Al4As3Sb in R3m, rhombohedral, cell parameters taken from Ga4As3Sb | GFN1-xTB (tight binding) (remark: without LO-TO splitting) | highest Γ-point phonon frequency: 330 1/cm
InTaO4 in Cmmm, orthorhombic | PBEsol (remark: without LO-TO splitting) | highest Γ-point phonon frequency: 795 1/cm [lab value: InTaO4 (P2/c): highest zone-centre phonon = 829 cm⁻¹ (powder, Raman scattering)]
HfSnSe4 in C2/m, monoclinic, cell parameters taken from HfSnS4 | rVV10 (remark: without LO-TO splitting) | highest Γ-point phonon frequency: 234 1/cm
CuInBi in P63mc, hexagonal | r²SCAN (remark: without LO-TO splitting) | highest Γ-point phonon frequency: 151 1/cm
Ca2AgCd in Fm-3m | LDA (remark: without LO-TO splitting) | highest Γ-point phonon frequency: 206 1/cm
YIrP2 in I-4m2, tetragonal | HSE06 (remark: without LO-TO splitting) | highest Γ-point phonon frequency: 389 1/cm
InAl3P3Sb in R3m, rhombohedral | PET-OMAD-S (machine-learned potential) (remark: without LO-TO splitting) | highest Γ-point phonon frequency: 428 1/cm
BaEuIr2Ge6 in Amm2, orthorhombic | PBEsol (remark: without LO-TO splitting) | highest Γ-point phonon frequency: 258 1/cm
Co2Sn3Pb in Fmm2, orthorhombic, pressure: 8 GPa | r²SCAN (remark: without LO-TO splitting) | highest Γ-point phonon frequency: 243 1/cm
PdSe2Br2Cl4 in P-1, triclinic, pressure: 4 GPa | HSE06+D3 (remark: without LO-TO splitting) | highest Γ-point phonon frequency: 428 1/cm
KClF6 in R-3, rhombohedral, +2.25% [11-20] uniaxial strain, lateral dimensions fixed | r2SCAN+D3(BJ) (remark: without LO-TO splitting) | highest Γ-point phonon frequency: 573 1/cm
NaBiSTe in R3m, rhombohedral | PBEsol (remark: without LO-TO splitting) | highest Γ-point phonon frequency: 200 1/cm